First-principles data

vdW-DF-cx run on K2VFCl4 (P4/mmm), neutral K vacancy, 32-atom cell, from the pure elements (remark: doubtful: it includes the strain energy of another functional's geometry) finished: defect formation enthalpy ΔHf = 4.1 eV
MS-B86bl run on Ti3Mn8Ga (P3m1), Hf substituting for Ti (next to 12 Mn and 4 Ti), 1 in 9 finished: average DOS within approximately ±0.4 eV of the Fermi level = 1.068 states/eV per atom
SevenNet-l3i5 (machine-learned potential) run on Ag5In2Sn2 (P-1) (remark: doubtful: it relaxed to a cell whose proportions differ from the given one's by over 8%) finished: GH = 5.13 GPa, polycrystalline Young's modulus (Hill) = 14.93 GPa, isotropic Poisson ratio (VRH) = 0.457, isotropic aggregate VP = 2.736 km/s, polycrystalline shear wave velocity = 0.773 km/s, Debye characteristic temperature from elastic data = 94.18 K
DD-r2SCANH run on trigonal Ga₃Ge₂O₁₄Pb₃Sb (No. 150) finished: theoretical maximum gap around the Fermi energy = 4.752 eV, theoretical E_gap (HOMO-LUMO) = 4.752 eV
r2SCAN run on V2NbMoTe8 (Pmm2), neutral H interstitial, 24-atom cell, from the pure elements (remark: doubtful: it includes the strain energy of another functional's geometry) finished: defect formation enthalpy ΔHf = -0.4 eV
r2SCAN run on monoclinic AuCaScTe₃ (No. 11), (1 1 0) surface, 10.9 Å film finished: electron affinity χ = 3.7 eV
HSE06 run on tetragonal Ge₃Si₂Sn (No. 115), neutral Si monovacancy (site 1 of 2), 24-atom cell finished: theoretical E_gap (HOMO-LUMO) = 0.000 eV
LDA run on AgHg2BSe4 (I-4), (100) surface, 11.5 Å film finished: valence band maximum below the vacuum level = 5.5 eV
LDA run on tetragonal Cu₂RuTa (No. 139), (1 0 0) surface, 9.1 Å film finished: work function = 4.8 eV
HSE06 run on monoclinic Br₅K₂Sb (No. 5), (1 0 0) surface, 11.8 Å film finished: valence band maximum below the vacuum level = 6.6 eV
PBEsol run on orthorhombic Al₂Si₂Sr₃ (No. 71), (0 1 0) surface, 11.9 Å film finished: E_surf = 0.9 J m⁻²
PET-OMat-S+D3(BJ) (machine-learned potential) run on rhombohedral Se₂Te (No. 166), atomically thin sheet, 3 layers finished: cleavage energy = 0.3 J m⁻²
HISS run on Br₅InNa₄, (100) slab, about 14 Å thick ({310} on the underlying cubic axes), with K for the outermost Na finished: valence band maximum below the vacuum level = 4.1 eV
r2SCAN+SOC run on monoclinic Mo₃S₂Se₆Ti (No. 8), As at the S position (next to 3 Mo), 1 in 4 (remark: doubtful: it includes the strain energy of another functional's geometry) finished: substitution energy = 1.8 eV
r2SCAN run on AlInO₃, (100) slab, about 10 Å thick (on the ordered crystal's own axes), with Se for the outermost O finished: theoretical direct band gap = 1.537 eV
r2SCAN run on Sc2Ir3In2 (Cm) finished: cell parameter a = 7.873 Å, cell parameter along the b axis = 4.542 Å, c lattice constant = 7.698 Å, density = 11.50 g/cm³, average nearest-neighbor distance = 2.722 Å, mean interatomic distance between scandium and its 11 nearest neighbouring atoms = 2.953 Å
PBEsol run on Hf2Zr3N4 (P-3m1), neutral Zr vacancy (3-fold site), 36-atom cell, from the pure elements finished: defect formation enthalpy ΔHf = 3.5 eV
r2SCAN+SOC run on monoclinic BiCGeSc₄ (No. 11), Sb at the Bi position, 1 in 4 finished: average DOS within approximately ±0.4 eV of the Fermi level = 0.593 states/eV per atom
rVV10 run on triclinic BiSbSc₂Te₆ (No. 1), Y at the Sc position (site 2 of 2), 1 in 6 finished: substitution energy = -0.5 eV
HSE06 run on CsPO2H2 (Pnma), (001) surface, 11.9 Å film finished: valence band maximum below the vacuum level = 6.4 eV
HSE06 run on geikielite (MgO₃Ti), Te at the Ti position, 1 in 8 finished: cell parameter a = 5.110 Å, c lattice constant = 13.84 Å, average of the 6 shortest interatomic distances from the doping site = 2.122 Å, relative change in mean atomic volume = 2.474 %
HSE06 run on α-O₂Te (No. 92) finished: theoretical electronic band gap = 4.2 eV; vs experiment: optical gap 3.69 eV (from a Tauc plot for an indirect gap, at room temperature, by diffuse reflectance, on a powder)
r2SCAN+SOC run on hexagonal Ca₃Ga₃Ge₂Pd (No. 189), (101̄0) surface, 6.0 Å film finished: work function = 3.4 eV
r2SCAN run on monoclinic CdHg₃MgTe₅ (No. 8), P at the Te position (next to 3 Cd and 1 Hg), 1 in 15 finished: substitution energy = 1.4 eV
r2SCAN+rVV10 run on hexagonal CuSr (No. 194), Zn at the Cu position (site 2 of 2), 1 in 16 (remark: doubtful) finished: average DOS within approximately ±0.4 eV of the Fermi level = 0.597 states/eV per atom
HSE06 run on rhombohedral HgSTe₄Zn₄ (No. 160), (112̄0) surface, 6.4 Å film finished: E_surf = 0.2 J m⁻²
HSEsol run on tetragonal NbSi₂Zr₂ (No. 127), (1 0 1) surface, 11.4 Å film finished: average DOS within approximately ±0.2 eV of the Fermi level = 0.443 states/eV per atom
r2SCAN run on tetragonal Al₂SeSi (No. 122), (1 1 0) surface, 10.1 Å film finished: valence band maximum below the vacuum level = 5.3 eV
HSE06 run on tetragonal BaCa₄Sr₈ (No. 87) (remark: doubtful: it includes the strain energy of another functional's geometry) finished: E_form = 0.0 eV/atom
r2SCAN run on rhombohedral NiO₆PtSr₃ (No. 167), neutral Sr monovacancy, 44-atom cell finished: avg. 1NN radial relaxation around the defect (+ outward, − inward) = 0.133 Å, max. displacement of host atoms = 0.230 Å
PBEsol run on cubic CoHfNi₄ (No. 216), neutral He interstitial, 24-atom cell finished: average DOS within approximately ±0.4 eV of the Fermi level = 1.149 states/eV per atom, spin polarization around the Fermi energy = -43.34 %, total spin moment per cell = 7.827 Bohr magnetons, largest local magnetic moment (spin contribution) = 1.521 Bohr magnetons
PBEsol run on tetragonal Fe₂Ge (No. 139) finished: magnetic moment = 1.5 Bohr magnetons per atom